AuPt3 [P-6m2] was studied in PBEsol+SOC, where its near-Fermi-level density of states (DOS, window half-width ≈ 0.2 eV) equals 1.225 states/eV per atom.
MoZrS4 [Pm] was studied in DFT (LDA), where its atomic volume equals 18.3 Å³ per atom.
Within SevenNet-l3i5 (machine-learned potential), MoTa4 [R-3m] is found to have a wavenumber of the lowest-lying optical phonon at the Brillouin zone centre (negative if imaginary) of 95.06 1/cm.
Within PET-OMAD-S (machine-learned potential), BaAs [C2/m] is found to have an atomic volume of 32.2 Å³ per atom.
ordered MgSn0.5Ge0.5N2 [Pc] was studied in DFT-r2SCAN, where its electron effective mass equals 0.22 mₑ.
Within DFT-HSE06, LaCu2Au [P4/mmm] is found to have a wavenumber of the lowest-lying optical phonon at the Brillouin zone centre (negative if imaginary) of -85.63 1/cm.
A15 AuTi3 was studied in DFT-r2SCAN (remark: without LO-TO splitting), where its ω_max(Γ) equals 313 1/cm.
lithia [Pnma] (uniaxially strained by -0.5% along [010]) was studied in DFT-r2SCAN, where its static relative permittivity equals 13.0. In the lab, unstrained Li2O (Fm-3m) shows a static permittivity of 8.1 (single crystal, 298 K).
Within DFT-PBEsol, KBC [P6_3/mmc] is found to have a formation energy per atom of 0.20 eV per atom.
In2GaP2Bi [Cm] was studied in PET-OMat-S (machine-learned potential), where its formation energy per atom equals -0.12 eV per atom.
AlCu2 [P2_1/m] was studied in DFT-r2SCAN, where its theoretical band gap equals 0.00 eV.
Within DD-RSH-CAM, Ga2ScN3 [Imm2] (keeping the ScIn2N3 lattice) is found to have a theoretical band gap of 2.48 eV.
AgZn2Nb [P4/mmm] (keeping the NbAu2Ag lattice) was studied in DFT-r2SCAN, where its mean NN distance equals 2.905 Å and its avg. NN distance at the Zn site (12 neighbors) equals 2.908 Å.
Within HISS, AlFe2La2SiC [Cm] is found to have an atomic volume of 18.0 Å³ per atom.
Within DFT-HSE06, tellurium [P3_121] is found to have a theoretical lowest direct band-gap energy E_dir of 1.082 eV. As measured, it has a band gap of 0.33 eV.
3R-molybdenum(IV) sulfide (+2.4% shear deformation between [1-100] and [0001]) was studied in rVV10, where its theoretical band gap equals 0.83 eV.
Within DFT-r2SCAN, AuIrHf4 [P4/mmm] (remark: without LO-TO splitting) is found to have an ω_max(Γ) of 178 1/cm.
Within DFT-r2SCAN, Sn3RhIr2Mg3 [P-62m] is found to have a basal-plane ρe-ph at 300 K of 19.28 μΩ cm, a phonon-limited electrical resistivity ρc at 300 K of 38.99 μΩ cm, a λ of 0.684 and an electronic mean free path at T = 300 K of 8.980 nm.
Within DFT-PBEsol, ordered In0.25Al0.5Ga0.25P0.5Sb0.5 [Pm] is found to have a bulk modulus of 62 GPa.
ordered Sr0.5Ca0.5Te3 [P-4] was studied in DFT-r2SCAN, where its wavenumber of the lowest-lying optical phonon at the Brillouin zone centre (negative if imaginary) equals 24.05 1/cm.
Ru3NbTaZr [P4mm] was studied in vdW-DF-C09, where its theoretical band gap equals 0.00 eV.
Zn4Cd3Se7 [R3m] was studied in MACE-MPA-0+D3(BJ) (machine-learned potential) (remark: without LO-TO splitting), where its ω_max(Γ) equals 230 1/cm.
Within DFT-PBEsol, TlCaO6Br [P312] is found to have an elastic stiffness c33 of 100.4 GPa, an elastic stiffness c44 of 28.98 GPa, a polycrystalline Poisson's ratio ν (Hill average) of 0.326, an aggregate compressional wave velocity VP of 4.829 km/s, a speed of sound (shear waves, polycrystal) of 2.453 km/s and a Debye temperature derived from elastic moduli of 344.6 K.
Within revTPSS, CrRbS2 [R3m] is found to have a total magnetic moment per atom of 0.75 μB per atom.